orthorhombic Ba<sub>2</sub>YGaTe<sub>5</sub> (space group Cmc2<sub>1</sub>, orthorhombic) by PBEsol => volume 34 Å³ per atom [measured: volume 34.73 Å³/atom (153 K, diffraction)]
trippkeite (copper(II) metaarsenite) by PBE+D3 => volume 15 Å³ per atom [measured: volume 14.69 Å³/atom (diffraction)]
chalcopyrite TlCuSe<sub>2</sub> by vdW-DF2 => lattice constant a 6.180 Å, unit cell dimension c 12.458 Å [measured: a = 5.844, c = 11.65 Å (chalcopyrite, 298 K, low-temperature form)]
monoclinic Tl<sub>2</sub>SnS<sub>3</sub> (space group C2/m, monoclinic) by vdW-DF3-opt2 => volume 27 Å³ per atom [measured: volume 27.15 Å³/atom (diffraction)]
anti-La2O3-type Mg<sub>3</sub>Sb<sub>2</sub> by HSEsol => calculated bandgap energy 0.6 eV [measured: band gap 0.82 eV (hexagonal)]
cubic potassium fluoride (space group Fm-3m, cubic) by PET-OMat (a learned potential that was trained on PBE), at its own relaxed structure and not DFT's => enthalpy of formation -2.7 eV per atom [measured: formation enthalpy -568.9 kJ/mol (298 K)]
EuMg2Sb2 (space group P-3m1), on the r2SCAN+rVV10 structure by CAM-B3LYP => calculated smallest valence-to-conduction band separation at the same k-point 4.41 eV
α-zinc phosphide by PBE => lattice constant a 8.112 Å, unit cell dimension c 11.450 Å [measured: a = 8.1, c = 11.45 Å (tetragonal)]
dolomite calcium magnesium carbonate by r²SCAN0 => enthalpy of formation -2.4 eV per atom [measured: formation enthalpy -2328 kJ/mol (dolomite, 298 K)]
α-gallium nitride by PBE => static dielectric constant ε<sub>0</sub> 11 [measured: static permittivity 9 (wurtzite)]
triclinic Cs<sub>2</sub>In<sub>2</sub>(Te<sub>4</sub>O<sub>10</sub>)(TeO<sub>3</sub>)<sub>2</sub> (space group P-1, triclinic) by BEEF-vdW => lattice constant a 5.913 Å, unit-cell edge length b 8.046 Å, unit cell dimension c 11.519 Å, unit-cell parameter α 79.46 degrees, β 89.49 degrees, lattice angle γ 70.45 degrees
pseudobrookite-type magnesium dititanate by PBEsol => compression modulus 172 GPa [measured: bulk modulus 165 GPa (karrooite, pseudobrookite type, ordered cations, isothermal, K' fixed at 4, high-pressure X-ray diffraction)]